Formula & Symmetry & System & expt. & Functional & Volume [Å³ per atom] \\
\hline
AlAs$_3$Ga$_2$ & Imm2, No. 44 & - & - & PET-MAD-S 1.6+D3(BJ) (machine-learned potential) & 22.5 \\
D022 niobium trialuminide & - & uniaxial [110] strain of +1% & - & DFT-PBE & 16.2 \\
beta′-AlNi$_2$Ti & - & - & - & DFT-r2SCAN & 12.5 \\
barium trisulfide & P-42$_1$m, No. 113 & biaxial ε$_∥$ = -2%, (110) plane & unstrained BaS3 (P21212): volume = 24.16 Å³/atom (diffraction) & DFT-PBEsol & 23.1 \\
zinc-blende AlP & F-43m & +0.8% biaxial strain in the (110) plane & - & DFT-PBEsol & 20.7 \\
6H-carborundum & - & - & volume = 10.36 Å³/atom (6-layer polytype, diffraction) & DFT-PBEsol & 10.4 \\
BC$_2$Pd$_2$ & I4/mmm, No. 139 & - & - & DFT-PBEsol & 10.2 \\
CaAl2Si2-type As$_2$BaCd$_2$ & - & - & - & r²SCAN+D3(BJ) & 27.2 \\
ruthenium diselenide & P4$_2$/mnm, No. 136 & - & RuSe2 (Pa-3): volume = 17.41 Å³/atom (diffraction) & MACE-MPA-0 (machine-learned potential) & 20.6 \\
delafossite CuInO2 & R-3m & - & volume = 13.60 Å³/atom (diffraction) & PET-OMAD-S (machine-learned potential) & 13.7 \\
rock-salt SrSe & Fm-3m & - & volume = 30.23 Å³/atom (diffraction) & DFT-PBE & 31.2 \\
B1 strontium monotelluride & - & at 1 GPa & - & PBE+D3 & 35.8 \\
TaRuN & P4/nmm & - & - & DFT (LDA) & 11.5 \\
CuAu-ordered InGaSb2 & P-4m2 & - & - & DFT (LDA) & 30.3 \\
hcp magnesium metal & P6$_3$/mmc, No. 194 & - & volume = 23.79 Å³/atom (diffraction) & PW91 & 22.9 \\
In$_3$Lu & Pm-3m, No. 221 & - & volume = 23.59 Å³/atom (diffraction) & DFT-r2SCAN & 23.7 \\